Computed values

Crystal  Symmetry  Case  Functional  Remark  Result  experiment
Ge3Sc2Se3Te3  R3m  -  rev-vdW-DF2  -  volume per atom 26.1 Å³ per atom  -
Hg$_{2}$Pb$_{3}$S$_{5}$  I4/mmm  -  GGA-PBEsol  -  ΔH$_{f}$ -0.35 eV/atom  -
Cu$_{7}$Fe  Fm$\bar{3}$m  cell parameters taken from FeIr$_{7}$  GGA-PBEsol  -  average nearest-neighbor distance 2.691 Å; mean bond length between the Cu site and its 12 nearest neighbours 2.691 Å  -
AlB$_{4}$NP$_{4}$  R3m  at 5 gigapascals  HSE  -  calculated band gap 0.00 eV  -
Al4GaP5  I-4  -  r²SCAN  -  C$_{13}$ 66.71 GPa; C$_{33}$ 139.0 GPa; C$_{44}$ 68.54 GPa; ν$_{VRH}$ 0.256; empirically predicted hardness H$_{V}$ 8.031 GPa; polycrystalline longitudinal sound velocity 7.746 km s⁻¹  -
GeO$_{4}$Sn  C2  at 5 gigapascals  GLLB-SC  -  calculated lowest direct band-gap energy E$_{dir}$ 3.699 eV  -
FeSn$_{2}$  Fddd  -  r²SCAN  -  volume per atom 19.7 Å³ per atom  FeSn2 (I4/mcm): volume 18.92 Å³/atom (295 K, diffraction)
HfTa$_{2}$W$_{8}$  C2/m  uniaxial strain ∥ [001]: +1.5%  HSE  -  volume per atom 16.6 Å³ per atom  -
HgMg$_{5}$S$_{4}$Se$_{2}$  P3m1  -3% isotropic strain within the (11$\bar{2}$0) plane  GGA-PBEsol  -  volume per atom 23.6 Å³ per atom  -
CO$_{2}$ phase I  -  uniaxial strain ∥ [110]: -1.5%  HLE17  doubtful  directionally averaged hole effective mass (harmonic mean) 6.679 mₑ  -
VCoSi  Pnma  +3% biaxial strain in the (010) plane  MACE-MPA-0 (machine-learned potential)  -  energy difference ΔE with respect to the unstrained lattice 11.43 meV per atom; half-trace of the in-plane stress tensor (compression negative) 4.428 GPa  -
Br$_{2}$CrF  Immm  -  HSE12  -  maximum local spin moment 2.999 μB  -
Pt$_{3}$V  P6$_{3}$/mmc  -  DFT-LDA  doubtful: it includes the strain energy of another functional's geometry  ΔH$_{f}$ -0.44 eV/atom  Pt3V (I4/mmm): formation enthalpy -110 kJ/mol (direct synthesis calorimetry at 1473 K)
Co3C  R-3c  -  PET-OMat-S (machine-learned potential)  -  bulk modulus K 213 GPa  Co3C (Pnma): bulk modulus 237 GPa (synchrotron XRD in a diamond anvil cell)
IrGe  F-43m  -  GGA-PBEsol  -  volume per atom 20.4 Å³ per atom  IrGe (Pnma): volume 15.37 Å³/atom (diffraction)
STe$_{3}$Zn$_{4}$  R3m  -  r²SCAN  -  crystallographic density D$_{x}$ 5.351 g/cm^3; average nearest-neighbor distance 2.526 Å; lattice parameter a 4.206 Å; lattice parameter c 41.09 Å; mean bond length between the Zn site and its 4 nearest neighbours 2.576 Å  -
Ba1 Ca1 O8 Y4  F-43m, No. 216  -  GGA-PBEsol  -  m$_{e}$* 0.45 mₑ  -
Ir$_{3}$Te$_{4}$  R$\bar{3}$m  +1.6% biaxial (11$\bar{2}$0) strain at constant perpendicular cell length  v2-sregTM  -  near-Fermi-level density of states (DOS, window half-width ≈ 0.2 eV) 0.935 states/eV per atom  -
Cu$_{3}$V  Pm$\bar{3}$m  -  DFT-LDA  -  volume per atom 11.9 Å³ per atom  -
MnFeSe2  P-4m2  -1.5% uniaxial strain along [001]  TM  -  near-Fermi-level density of states (DOS, window half-width ≈ 0.2 eV) 0.495 states/eV per atom; mean magnitude of the group velocity on the Fermi surface 3.506 10⁵ m/s; near-E$_{F}$ spin polarization 33.72 %; maximum local spin moment 2.183 μB  -
B6As5Sb  Pm  -2% biaxial strain in the (100) plane  GLLB-SC  -  directionally averaged hole effective mass (harmonic mean) 0.241 mₑ  -
CdPb$_{4}$S$_{3}$Se$_{2}$  I4/mmm  cell parameters taken from MgPb$_{4}$S$_{3}$Se$_{2}$  HISS+SOC  -  calculated band gap 0.85 eV  -
ZnBi2Se4  R3m  -  r2SCAN0  -  calculated lowest direct band-gap energy E$_{dir}$ 1.878 eV  -
CaBPO5  P3121  -  HSE  -  calculated band gap 7.40 eV  -
CHfNV  R3m  uniaxial strain ∥ [1$\bar{1}$00]: -0.75%  PET-MAD-S 1.6 (machine-learned potential)  -  energy difference ΔE with respect to the unstrained lattice 0.697 meV per atom; uniaxial normal stress (compression negative) -2.864 GPa  -
Mg$_{2}$O$_{4}$Si  C2/m  -  TPSS  -  directionally averaged hole effective mass (harmonic mean) 4.017 mₑ; median energy of optical excitations 12.07 eV  -
Sn3HfSSe7  Cm  -  r2SCAN+rVV10  -  lattice parameter a 25.55 Å; unit-cell parameter b 3.783 Å; lattice parameter c 6.616 Å; crystallographic density D$_{x}$ 5.988 g/cm^3; average nearest-neighbor distance 2.663 Å; lattice parameter β (conventional cell) 103.8 deg  -
Bi$_{2}$O$_{2}$Te  I4/mmm  +0.8% isotropic strain within the (100) plane  HSE  doubtful  calculated band gap 0.24 eV  -
Pt$_{3}$Ru$_{5}$  C2/m  -  GGA-PBEsol  -  crystallographic density D$_{x}$ 16.25 g/cm^3; average nearest-neighbor distance 2.665 Å; lattice parameter a 9.374 Å; unit-cell parameter b 5.385 Å; lattice parameter c 4.694 Å; lattice parameter β (conventional cell) 109.9 deg  -
C10H10Cl4N2Pt  C2/m  at 1 GPa  HSE06+D3(BJ)  -  volume per atom 10.9 Å³ per atom  C10H10Cl4N2Pt (C2/m) at ambient pressure: volume 11.74 Å³/atom (173 K, diffraction)
Ca$_{2}$Te$_{3}$Zn  Immm  -  PET-OMAD-S (machine-learned potential)  -  bulk modulus K 45 GPa  -
BaGa$_{2}$GeO$_{6}$  R3  R3 configuration, 67% heteroatomic pairs  GGA-PBEsol  -  volume per atom 13.9 Å³ per atom  -